{"formula": "3R beta-CuCNS", "case": "Cd replacing Cu, 25% Cd", "experiment": "CuCNS (β, R3m): optical gap 3.6 eV (p-type, absorption edge at 345 nm, diffuse reflectance)", "xc": "HSE", "calculated max. energy gap near EF [eV]": 1.892, "calculated HOMO-LUMO gap [eV]": 0.000}
{"formula": "stibioclaudetite (SbAsO3)", "case": "Pb replacing Sb, 1 in 8", "xc": "rVV10", "calculated max. energy gap near EF [eV]": 2.804, "calculated HOMO-LUMO gap [eV]": 0.044}
{"formula": "orthorhombic Mg3Cd3Zn2O8", "sg": "Amm2, #38", "xc": "AM05", "calculated max. energy gap near EF [eV]": 0.397, "calculated HOMO-LUMO gap [eV]": 0.397}
{"formula": "orthorhombic LaTaO4", "sg": "Cmc21, #36", "xc": "r²SCAN", "calculated max. energy gap near EF [eV]": 3.891, "calculated HOMO-LUMO gap [eV]": 3.891}
{"formula": "MgIn2Se4", "sg": "P-42m", "case": "As substituting for Se, 1 in 16", "xc": "HSE", "calculated max. energy gap near EF [eV]": 1.645, "calculated HOMO-LUMO gap [eV]": 1.645, "total spin magnetic moment of the cell [μB]": 1, "largest local spin magnetic moment μ_spin [μB]": 0.505}
{"formula": "orthorhombic SrLaAgS2Te", "sg": "Cmcm, #63", "case": "neutral antisite Te on the S sublattice, 36-atom cell", "xc": "PBEsol+D3(BJ)", "calculated max. energy gap near EF [eV]": 1.049, "calculated HOMO-LUMO gap [eV]": 1.049}
{"formula": "Cu2Al2STe3", "sg": "C2", "case": "As substituting for Te (site 1 of 2), 1 in 12", "xc": "GGA-PBEsol", "calculated max. energy gap near EF [eV]": 0.963, "calculated HOMO-LUMO gap [eV]": 0.000}
{"formula": "trigonal RbLiCrO4", "sg": "P31c, #159", "case": "neutral Rb-site vacancy, 42-atom cell", "xc": "r²SCAN", "calculated max. energy gap near EF [eV]": 3.186, "calculated HOMO-LUMO gap [eV]": 0.000}
{"formula": "NaFeGe2O6", "sg": "C2/c", "case": "neutral O vacancy (2-fold site), 40-atom cell", "xc": "HSE", "remark": "not the ground state", "calculated max. energy gap near EF [eV]": 2.303, "calculated HOMO-LUMO gap [eV]": 2.303, "total spin magnetic moment of the cell [μB]": 20, "largest local spin magnetic moment μ_spin [μB]": 4.167}
{"formula": "orthorhombic SiSSe", "sg": "Cmmm, #65", "case": "I replacing Se, 1 in 16", "xc": "HSE06+D3(BJ)", "calculated max. energy gap near EF [eV]": 2.729, "calculated HOMO-LUMO gap [eV]": 0.000}
{"formula": "tetragonal Cs2Ca2PAs", "sg": "P4mm, #99", "case": "Na replacing Ca, 1 in 8", "xc": "HSE", "calculated max. energy gap near EF [eV]": 1.766, "calculated HOMO-LUMO gap [eV]": 0.094, "total spin magnetic moment of the cell [μB]": 1, "largest local spin magnetic moment μ_spin [μB]": 0.172}
{"formula": "orthorhombic AlH3", "sg": "Cmcm, #63", "case": "Zn replacing Al (site 1 of 2), 1 in 18", "experiment": "undoped AlH3 (R-3c): optical gap 3.72 eV (powder, UV-vis diffuse reflectance absorption edge)", "xc": "B3PW91", "calculated max. energy gap near EF [eV]": 2.906, "total spin magnetic moment of the cell [μB]": 0.995, "largest local spin magnetic moment μ_spin [μB]": 0.081}